{"compound": "orthorhombic iron diboride", "space_group": "Pnma", "system": "at p = 5 GPa", "method": "GGA-PBEsol", "remark": "without LO-TO splitting", "top zone-centre optical mode [1/cm]": 958}
{"compound": "monoclinic Pt5Zn", "space_group": "C2/m", "method": "r²SCAN", "remark": "without LO-TO splitting", "top zone-centre optical mode [1/cm]": 200}
{"compound": "delafossite AgInO2", "space_group": "R-3m", "system": "-2.4% uniaxial strain along [1-100]", "method": "GGA-PBEsol", "remark": "without LO-TO splitting", "top zone-centre optical mode [1/cm]": 604, "experiment": "unstrained AgInO2 (3-layer polytype, R-3m): highest zone-centre phonon = 614 cm⁻¹ (powder, Raman)"}
{"compound": "tetragonal Ag2Zn", "space_group": "I4/mmm", "system": "(100) in-plane biaxial strain of +1.2%", "method": "MACE-MPA-0 (machine-learned potential)", "remark": "doubtful: it relaxed to a cell whose proportions differ from the given one's by over 8%; without LO-TO splitting", "top zone-centre optical mode [1/cm]": 146}
{"compound": "PbGe3", "space_group": "Cmcm", "method": "GGA-PBEsol", "remark": "without LO-TO splitting", "top zone-centre optical mode [1/cm]": 256}
{"compound": "Ge5C", "space_group": "P21", "method": "r²SCAN", "remark": "without LO-TO splitting", "top zone-centre optical mode [1/cm]": 544}
{"compound": "rhombohedral In4GaP4Sb", "space_group": "R3m", "method": "GGA-PBEsol", "remark": "without LO-TO splitting", "top zone-centre optical mode [1/cm]": 343}
{"compound": "tetragonal ScPd2Si2", "space_group": "I4/mmm", "method": "GGA-PBEsol", "remark": "without LO-TO splitting", "top zone-centre optical mode [1/cm]": 515}
{"compound": "CaCo2Si2", "space_group": "I4/mmm", "system": "+2.4% biaxial strain in the (001) plane, other dimensions held", "method": "r²SCAN", "remark": "without LO-TO splitting", "top zone-centre optical mode [1/cm]": 372}
{"compound": "tetragonal CaAgZnSi2", "space_group": "I-4m2", "system": "(001) in-plane biaxial strain of -1.5%", "method": "HSEsol", "remark": "without LO-TO splitting", "top zone-centre optical mode [1/cm]": 473}
{"compound": "rhombohedral Cs2CaS2O8", "space_group": "R-3m", "method": "GGA-PBEsol", "remark": "without LO-TO splitting", "top zone-centre optical mode [1/cm]": 1176}
{"compound": "TiW2O8", "space_group": "P-3m1", "system": "on the lattice of HfW2O8", "method": "HSE06+D3", "remark": "without LO-TO splitting", "top zone-centre optical mode [1/cm]": 1042}
{"compound": "hexagonal Zr2AgAuZn2", "space_group": "P-6m2", "system": "at p = 7.5 GPa", "method": "r²SCAN", "remark": "without LO-TO splitting", "top zone-centre optical mode [1/cm]": 246}
{"compound": "monoclinic Y2C3N6", "space_group": "C2/m", "method": "SevenNet-0 (machine-learned potential)", "remark": "without LO-TO splitting", "top zone-centre optical mode [1/cm]": 2135}
{"compound": "VTe2", "space_group": "P-6m2", "system": "+2% biaxial strain in the (0001) plane", "method": "r2SCAN+rVV10", "remark": "without LO-TO splitting", "top zone-centre optical mode [1/cm]": 286}
{"compound": "tetragonal ZrNi2Si2", "space_group": "I4/mmm", "system": "at p = 10 GPa", "method": "HSE06", "remark": "without LO-TO splitting", "top zone-centre optical mode [1/cm]": 532}